Simulation summary

CoZrN [No. 129]
functional: DFT (r2SCAN)
remark: the magnetic order is undecided
net magnetic moment: 0.00 μB/atom

Ba3Ti3O6(BO3)2 [No. 189]
functional: DFT (r2SCAN)
net magnetic moment: 0.00 μB/atom

VIrAl [No. 194]
functional: DFT (PBE)
net magnetic moment: 0.00 μB/atom

RaZnBi2 [No. 139]
functional: r2SCAN+rVV10
computed band gap: 0.00 eV

BeAlAsTe [No. 29]
functional: hybrid DFT (HSE06)
computed least direct gap: 2.56 eV

Ba2CrRuO6 [No. 166]
functional: DFT (r2SCAN)
volume: 13.2 Å³/atom

Zn2InCrTe4 [P-3m1]
functional: r2SCAN+rVV10
density: 5.97 g/cm³
energy above competing phases: 76 meV/atom
cohesive energy: 2.87 eV/atom
states at Fermi level: 0.16 per eV per atom

TlAu3I4 [P-1]
functional: r2SCAN+rVV10
energy above competing phases: 39 meV/atom

trirutile-type LiNbMoO6
functional: DFT (r2SCAN)
net magnetic moment: 0.00 μB/atom

La6MgInC2 [No. 123]
functional: r2SCAN+rVV10
formation energy: -0.28 eV/atom

TlAgCd2Te3 [No. 160]
functional: r2SCAN+rVV10
volume: 32.3 Å³/atom

BaAu2Se2 [No. 12]
functional: DFT (r2SCAN)
electronic permittivity by r2SCAN: 8.51

ScIn3 [No. 139]
functional: DFT (r2SCAN)
volume: 22.8 Å³/atom
experimental value: ScIn3 (Pm-3m): volume = 22.18 Å³/atom (diffraction)

Mn2FeSi [No. 216]
functional: DFT (PBE)
largest atomic moment: 2.12 μB
magnetisation: 0.00 T
size of the spin polarisation at Fermi level: 0.0 %
lead of parallel spins over the best other order: -17 meV per magnetic atom

MgZn2As2 [P-3m1]
functional: DFT (r2SCAN)
density: 5.33 g/cm³
energy above competing phases: -21 meV/atom
cohesive energy: 2.51 eV/atom

KCaI3 (potassium calcium iodide) [No. 63]
functional: DFT (r2SCAN)
density: 3.75 g/cm³
energy above competing phases: -3 meV/atom
cohesive energy: 3.15 eV/atom
experimental value: density = 3.81 g/cm³